DFT results

CdNi11O16 (space group #115) by PBE+U → ΔE_f -1.0 eV/atom
AuBiCl4 (space group #65) by r²SCAN+D3(BJ) → ΔE_f -0.7 eV/atom
ZrGeSi4N8 (space group R3m) by GFN1-xTB (tight binding) → K_0 210 GPa
GeS4Sb2, 2D sheet by rev-vdW-DF2 (remark: doubtful: the gap is so narrow that the bands may be crossed or inverted) → calculated energy band gap 0.1 eV
B2F3Gd3O6 (space group #15) by PBE+U → volume per atom 12 A^3/atom
AlTaO4 (space group C2/m), -3% biaxial strain in the (001) plane by SevenNet-0 (machine-learned potential) → volume per atom 12 A^3/atom [measured: unstrained AlTaO4 (C2/m): volume = 11.73 Å³/atom (diffraction)]
Bi2GaHgZn (space group #10) by PBE → N(E) within ~0.2 eV of E_F 0.443 states/eV per atom
FeGeMn (space group #194), +1% biaxial strain in the (0001) plane by CHGNet 0.3.0 (machine-learned potential) → volume per atom 13 A^3/atom
LiNaNb2O6 (space group #146), +1.5% uniaxial strain along [0001] by PBE (remark: doubtful: the result may have an error that comes from the set-up or the analysis) → effective mass of electrons 1.27 mₑ
Al2MgO4 (space group #74), +2.4% biaxial strain in the (010) plane, other dimensions held by PBE → elastic strain energy 15.32 meV/atom, average in-plane stress (σ_xx + σ_yy)/2 (tensile > 0) 10.15 GPa
NiPtRu2 (space group #12), on the lattice of PtNiCu2 by PBEsol → calculated energy band gap 0.0 eV
Ni (space group Fm-3m), at 12 GPa by PBEsol → volume per atom 10 A^3/atom [measured: Ni (Fm-3m) at ambient pressure: volume = 10.94 Å³/atom (293 K, diffraction)]